Computed values

Al4CoIr5 (space group P4/mmm) by DFT (PBEsol) -> volume 13.2 Å³/atom
Ca3SbBrCl2 (space group P4/mmm) by WC -> volume 29.9 Å³/atom
MnMoCr2O8 (space group Cm) by r2SCAN meta-GGA -> volume 11.6 Å³/atom
Cd3Zn2S3Te2 (space group R3m) by r2SCAN meta-GGA -> volume 26.6 Å³/atom
HgCu2SiO4 (space group Pmn21) by BEEF-vdW -> volume 12.8 Å³/atom
ZnAg2Ba2O2Te2 (space group I4/mmm) by HSE06 hybrid DFT -> volume 22.2 Å³/atom
C12H8Br2AuN4 (space group P-1), at 10 gigapascals by r2SCAN+D3(BJ) -> volume 9.3 Å³/atom
Ni2PdHfSi4 (space group Pm) by DFT (PBEsol) -> volume 13.6 Å³/atom
GeO2 (space group I4/m) by PET-OMAD-S (machine-learned potential) -> volume 11.5 Å³/atom; vs expt.: GeO2 (P42/mnm): volume = 9.21 Å³/atom (diffraction)
PbCo4Sc5 (space group P4/mmm) by r2SCAN meta-GGA (remark: doubtful) -> volume 17.4 Å³/atom
PtPdB (space group P2/m), (001)-plane biaxial strain: +1.5% by PET-OMat-S (machine-learned potential) -> volume 13.2 Å³/atom
Ag2CaLi2As2 (space group R-3m), -0.75% axial strain in the [0001] direction by r2SCAN meta-GGA -> volume 18.7 Å³/atom
Sn5STe4 (space group R3m), (11-20)-plane biaxial strain: +1% by r2SCAN meta-GGA -> volume 31.6 Å³/atom
W2ZrNbC4 (space group Imma), 62% unlike-species pairs, Imma ordering by DFT (PBEsol) -> volume 10.9 Å³/atom
PdFe2B2 (space group P4/mbm) by DFT (PBEsol) -> volume 9.3 Å³/atom
Ga2Co5Mn (space group I4/mmm) by DFT (PBEsol) -> volume 11.2 Å³/atom
CoPtNi2Al4 (space group P4mm) by SevenNet-0 (machine-learned potential) -> volume 12.6 Å³/atom
Ni3PdPt3Fe7 (space group P4mm) by r2SCAN meta-GGA -> volume 12.8 Å³/atom
Be3Cd5S7Te (space group Cm) by HSE06 hybrid DFT -> volume 21.7 Å³/atom
Co2TiZr2Si3 (space group Cmc21), (001)-plane biaxial strain: +2% by HISS -> volume 14.9 Å³/atom
IrSc2 (space group I4/mcm) by DFT (PBEsol) -> volume 19.6 Å³/atom
C8H10P2 (space group P21/c), at 1 GPa by r2SCAN+D3(BJ)-ATM -> volume 10.0 Å³/atom
Nb2Sn2O7 (space group C2/m) by SevenNet-0 (machine-learned potential) -> volume 15.0 Å³/atom
Bi2Sn3As6 (space group R3m) by DFT (PBEsol) -> volume 24.6 Å³/atom
CuZrMg2 (space group Cmcm) by r2SCAN meta-GGA -> volume 19.1 Å³/atom
YLaO3 (space group R-3) by HSE06 hybrid DFT -> volume 15.9 Å³/atom
Ga2Ca2O5 (space group Ima2), (001)-plane biaxial strain: +1% by r2SCAN meta-GGA -> volume 12.3 Å³/atom
Al2Ag5 (space group I4/mmm), at 5 gigapascals by HSE06 hybrid DFT -> volume 16.0 Å³/atom
Ni6VGe6 (space group P6/mmm) by MACE-MPA-0 (machine-learned potential) -> volume 13.2 Å³/atom
α-CF4, at 1 gigapascals by r2SCAN+D3(BJ) -> volume 11.5 Å³/atom; vs expt.: CF4 (C2/c) at ambient pressure: volume = 13.32 Å³/atom (diffraction)
Co8WMoTa2 (space group P-4m2) by SevenNet-0 (machine-learned potential) -> volume 12.4 Å³/atom
NbRu5Al4 (space group P4/mmm) by PET-OMat-S (machine-learned potential) -> volume 14.1 Å³/atom